Computed values

Task: estimate the hybrid DFT (HSE06) result for a neutral missing Sn atom (VSn) in GeN8Si4Sn (I-4) (56-atom simulation cell).
Answer: calculated widest gap near the Fermi level 1.886 eV, calculated gap between filled and empty levels 1.886 eV and net spin moment of the cell 4 μB

Q: What does DFT-LDA give for As2Au3K3 (R-3m)?
A: The calculated widest gap near the Fermi level is 0.968 eV and the calculated gap between filled and empty levels is 0.968 eV.

Task: estimate the DFT-LDA result for a Cl substitutional on O (ClO) (site 2 of 8) in CaHf4O12Sr3 (Pm) (1 out of 24).
Answer: calculated widest gap near the Fermi level 4.085 eV and calculated gap between filled and empty levels 0.000 eV

Task: estimate the r²SCAN+rVV10 result for Cu substituting for Ga (site 2 of 2) in beta-Ga2Se3 (Cc) (1 in 12).
Answer: calculated widest gap near the Fermi level 1.453 eV and calculated gap between filled and empty levels 0.000 eV
Experimentally, undoped Ga2Se3 (β, Cc) has a band gap of 1.98 eV (300 K, electrical).

Task: estimate the DD-RSH-CAM result for a Ti substitutional on As (TiAs) (3-fold site) in As2Se3 (arsenic(III) selenide) (C2/m) (1 out of 12) (remark: doubtful).
Answer: calculated widest gap near the Fermi level 1.117 eV and calculated gap between filled and empty levels 1.117 eV
In experiments on undoped As2Se3 (amorphous), the optical gap is 1.76 eV (Tauc plot).

Task: estimate the DD-r²SCANH result for Cl6Na2ScTl (R3).
Answer: calculated widest gap near the Fermi level 6.647 eV and calculated gap between filled and empty levels 6.647 eV

Task: estimate the HSEsol result for S substituting for O (site 1 of 2) in SrHfO3 (Pnma) (1 in 24).
Answer: calculated widest gap near the Fermi level 5.029 eV and calculated gap between filled and empty levels 5.029 eV
In experiments on SrHfO3 (Pnma), the band gap is 6.1 eV (film, spectroscopic ellipsometry).

Q: What does hybrid DFT (HSE06) give for a P substitutional on O (PO) in Cu2O2Sr (I41/amd) (1 out of 20)?
A: The calculated widest gap near the Fermi level is 1.480 eV, the calculated gap between filled and empty levels is 1.107 eV, the net spin moment of the cell is 1 μB and the largest spin moment on one atom is 0.222 μB.
When undoped Cu2O2Sr (I41/amd) is measured, the band gap is 3.3 eV (298 K).